Simulation summary

- GeMnO4Zn (P4_322, tetragonal), (001)-oriented surface: HSE06, as a correction to r2SCAN+U+rVV10 IP_HSE06 5.44 eV, EA (HSE06) 3.10 eV
- α-AgGaO2 (R-3m, rhombohedral): HSE06 calculated lowest direct bandgap 3.45 eV, calculated density 7.23 g/cc, formation energy ΔE_cp relative to the most competing phases -36 meV atom⁻¹ [measured: AgGaO2 (Pna21): band gap 2.2 eV (powder)]
- AlCu8Si2 (P-3m1, trigonal): r2SCAN cell volume per atom 12.4 Å³/atom
- BaGd2CuO5 (Pnma): HSE06 calculated lowest direct bandgap 3.74 eV